## InGaB₃As₅ in Cm, no. 8
r2SCAN meta-GGA results
ρ: 5.525 g/cm3
mean nearest-neighbour distance: 2.171 Å
a-axis lattice constant: 12.07 Å
unit-cell parameter b: 3.639 Å
cell parameter along the c axis: 9.151 Å
β angle of the conventional unit cell: 117.8 °

## Al₅Ti₃ in P4/mmm, no. 123
r2SCAN meta-GGA results
ρ: 3.606 g/cm3
mean nearest-neighbour distance: 2.791 Å
a-axis lattice constant: 2.864 Å
cell parameter along the c axis: 15.64 Å
average Al-site bond length (first coordination sphere): 2.906 Å

## Ga₂In₂N₃Sb in R3m, no. 160
r2SCAN meta-GGA results
ρ: 6.411 g/cm3
mean nearest-neighbour distance: 2.135 Å
a-axis lattice constant: 3.587 Å
cell parameter along the c axis: 37.15 Å
⟨dNN⟩ (N site, 4-fold coordination): 2.147 Å

## Ti₃WC₄ in Amm2, no. 38
r2SCAN meta-GGA results
ρ: 5.987 g/cm3
mean nearest-neighbour distance: 1.995 Å
a-axis lattice constant: 3.325 Å
unit-cell parameter b: 6.639 Å
cell parameter along the c axis: 9.434 Å
⟨dNN⟩ (Ti site, 4-fold coordination): 2.052 Å

## Nb₄C₃ in I4/mmm, no. 139
r2SCAN meta-GGA results
ρ: 7.643 g/cm3
mean nearest-neighbour distance: 2.174 Å
a-axis lattice constant: 4.455 Å
cell parameter along the c axis: 8.925 Å
average Nb-site bond length (first coordination sphere): 2.216 Å

## GaNbTaB in Cm, no. 8
r2SCAN meta-GGA results
ρ: 9.806 g/cm3
mean nearest-neighbour distance: 2.376 Å
a-axis lattice constant: 13.88 Å
unit-cell parameter b: 3.173 Å
cell parameter along the c axis: 5.499 Å
β angle of the conventional unit cell: 97.61 °

## Ga₃CuPt₂Mg₃ in P6̄2m, no. 189
r2SCAN meta-GGA results
ρ: 8.335 g/cm3
mean nearest-neighbour distance: 2.620 Å
⟨dNN⟩ (Cu site, 9-fold coordination): 2.607 Å

## Al₄NPAs₂ in I4̄, no. 82
r2SCAN meta-GGA results
ρ: 3.428 g/cm3
mean nearest-neighbour distance: 2.127 Å
a-axis lattice constant: 5.308 Å
cell parameter along the c axis: 10.41 Å
average Al-site bond length (first coordination sphere): 1.954 Å

## Cs₂IF in P4/mmm, no. 123
r2SCAN meta-GGA results
ρ: 3.552 g/cm3
mean nearest-neighbour distance: 3.635 Å
F–neighbour distance averaged over the 6 closest atoms: 3.637 Å
I–neighbour distance averaged over the 6 closest atoms: 3.637 Å

## IrLaAsO in P4/nmm, no. 129
r2SCAN meta-GGA results
ρ: 9.653 g/cm3
mean nearest-neighbour distance: 2.423 Å
a-axis lattice constant: 4.090 Å
cell parameter along the c axis: 8.680 Å
⟨dNN⟩ (Ir site, 4-fold coordination): 2.465 Å
experiment: a = 4.087 Å

## CuRuTi₂ in P4/mmm, no. 123
r2SCAN meta-GGA results
ρ: 7.539 g/cm3
mean nearest-neighbour distance: 2.651 Å
a-axis lattice constant: 4.318 Å
cell parameter along the c axis: 3.075 Å
⟨dNN⟩ (Ti site, 12-fold coordination): 2.785 Å

## MgPSe₂Br in C2/m, no. 12
r2SCAN meta-GGA results
ρ: 3.840 g/cm3
mean nearest-neighbour distance: 2.440 Å
a-axis lattice constant: 13.44 Å
unit-cell parameter b: 3.692 Å
cell parameter along the c axis: 10.22 Å
β angle of the conventional unit cell: 90.52 °

## ZrV₄S₅Se₅ in P3m1, no. 156
r2SCAN+D3(BJ) results
ρ: 4.742 g/cm3
mean nearest-neighbour distance: 2.454 Å
a-axis lattice constant: 3.423 Å
cell parameter along the c axis: 29.33 Å
⟨dNN⟩ (V site, 6-fold coordination): 2.445 Å

## NaH₄WNS₄ in I4̄, no. 82
HSE06+D3 results
ρ: 2.834 g/cm3
mean nearest-neighbour distance: 1.717 Å
a-axis lattice constant: 7.803 Å
cell parameter along the c axis: 6.798 Å
⟨dNN⟩ (Na site, 4-fold coordination): 2.809 Å

## Sn₂ZnBeAs₄ in I4̄, no. 82
r2SCAN meta-GGA results
ρ: 5.353 g/cm3
mean nearest-neighbour distance: 2.390 Å
a-axis lattice constant: 5.730 Å
cell parameter along the c axis: 11.55 Å
⟨dNN⟩ (Zn site, 4-fold coordination): 2.454 Å

## Nb₂Hf₂CN₃ in Cmmm, no. 65
r2SCAN meta-GGA results
ρ: 10.86 g/cm3
mean nearest-neighbour distance: 2.199 Å
a-axis lattice constant: 6.368 Å
unit-cell parameter b: 9.008 Å
cell parameter along the c axis: 3.182 Å
⟨dNN⟩ (Nb site, 6-fold coordination): 2.254 Å